DFT results

| crystal | symmetry | method | remark | result | measured |
|---|---|---|---|---|---|
| Ba4RhI4 | C2/m | r2SCAN+rVV10 | - | absorption cross section per unit volume of a small sphere in water from 400 to 700 nm 12 μm²/μm³; absorption cross section per unit volume of a small sphere in water from 700 to 1350 nm 3.2 μm²/μm³ | - |
| CaIr2Si | I41/amd, no. 141 | r2SCAN | - | Ca 3d projected DOS at the Fermi level (states/eV per Ca atom) 0.19; Ir 5d projected DOS at the Fermi level (states/eV per Ir atom) 0.41; Si 3p projected DOS at the Fermi level (states/eV per Si atom) 0.18 | - |
| LaSiAs3 | Pbca, no. 61 | r2SCAN | - | calculated bandgap 0.0 eV | - |
| Rh4Sn3Sb | Pm, no. 6 | r2SCAN | - | atomic volume 19 Å^3/atom | - |
| VZn3 | R-3m | r2SCAN | - | atomic volume 14 Å^3/atom | VZn3 (Pm-3m): volume = 14.24 Å³/atom (diffraction) |
| Y2InC | P63/mmc | r2SCAN | - | ħω_p (intraband, unscreened) 3.43 eV; lowest of the three principal unscreened plasma energies 0.72 eV; energy of the lowest plasmon mode 12.36 eV; solar absorptance αs (opaque) 50 %; visible light transmittance of a 10 nm film 42 %; spectral width of the indefinite-permittivity range 0.30 eV | - |
| HgN2Br2 | C2/m, no. 12 | r2SCAN+rVV10 shifted to the HSE06 gap | - | n(589 nm) at 7° from c 1.80; refractive index at 589 nm for light polarized along b 1.80; principal refractive index at 589 nm (axis close to the bc-plane normal) 2.08 | - |
| Sc4OsCu2Ga | R-3m, no. 166 | r2SCAN | - | magnitude of the Ga quadrupole coupling constant 4.92 MHz; highest nuclear quadrupole resonance frequency of gallium 2.46 MHz | - |
| Mg2Pd3Al2 | R-3m | r2SCAN | - | atomic volume 16 Å^3/atom | - |
| NdP3O9·3H2O | P-6, no. 174 | HSE06 | 4f levels left out | calculated Eg (direct) 7.65 eV | - |
| La6IrAg5 | Cmmm, no. 65 | r2SCAN | metallic, and in good metals electrons carry most of the heat | bulk modulus divided by modulus of rigidity 4.11; longitudinal elastic wave velocity (vl) 3.12 km/s; shear-wave speed cs 1.34 km/s; mean acoustic wave velocity 1.51 km/s; Debye temperature TD 150 K; glass limit of κ_lat 0.36 W m-1 K-1 | - |
| CoI2F2 | Cmmm, no. 65 | r2SCAN+U+rVV10 | - | atomic volume 22 Å^3/atom | - |
| Ba2Sr3Zn7 | P-62m, no. 189 | r2SCAN | - | mean atoms-in-molecules (AIM) basin volume for Ba 34.2 Å3; mean atoms-in-molecules (AIM) basin volume for Sr 23.6 Å3; mean atoms-in-molecules (AIM) basin volume for Zn 32.4 Å3 | - |
| Ca8In2Al | Immm, no. 71 | r2SCAN | - | EFG Vzz (In) -5.63 ×10²¹ V/m²; EFG asymmetry parameter η at the In site 0.38; magnitude of the In quadrupole coupling constant 105 MHz; highest nuclear quadrupole resonance frequency of indium 17.3 MHz; EFG Vzz (Al) -1.19 ×10²¹ V/m²; EFG asymmetry parameter η at the Al site 0.72 | - |
| bcc Au | - | r2SCAN | - | mean atoms-in-molecules (AIM) basin volume for Au 17.6 Å3 | - |
| SnGe2Si | I-42d, no. 122 | r2SCAN | - | bulk modulus divided by modulus of rigidity 1.40; longitudinal elastic wave velocity (vl) 5.20 km/s; shear-wave speed cs 3.15 km/s; mean acoustic wave velocity 3.48 km/s; Debye temperature TD 356 K; glass limit of κ_lat 0.76 W m-1 K-1 | - |
| La5Fe2Au | I4/mcm | r2SCAN | - | enthalpy of formation -0.1 eV per atom | - |
| Li2Cr5(PO4)4 | P-1, no. 2 | r2SCAN+U | - | minimum P–O interatomic distance 1.51 Å; minimum Li–O interatomic distance 1.94 Å; minimum Cr–O interatomic distance 2.00 Å | - |
| Na2CaHfO4 | P2/m, no. 10 | r2SCAN | - | ΔE(VB1–VB2) 0.14 eV | - |
| PaTiI6 | P-31m, no. 162 | r2SCAN+U+rVV10 shifted to the HSE06 gap | - | refractive index perpendicular to the c axis at 589 nm 2.15; c-axis refractive index at 589 nm 2.78 | - |
| Ni5HfO4(BO3)2 | Pnma, no. 62 | r2SCAN+U | - | enthalpy of formation -2.1 eV per atom | - |
| Ta2NbFe3 | P4/mmm | r2SCAN | - | local magnetic moment on Ta -0.34 μ_B; local magnetic moment on Nb -0.35 μ_B | - |
| RbCaBr3 | Pnma, no. 62 | r2SCAN+rVV10 | - | enthalpy of formation -2.2 eV per atom | - |
| Ba3B2S6 | C2/m, no. 12 | r2SCAN+rVV10 | - | calculated Eg (direct) 2.75 eV | - |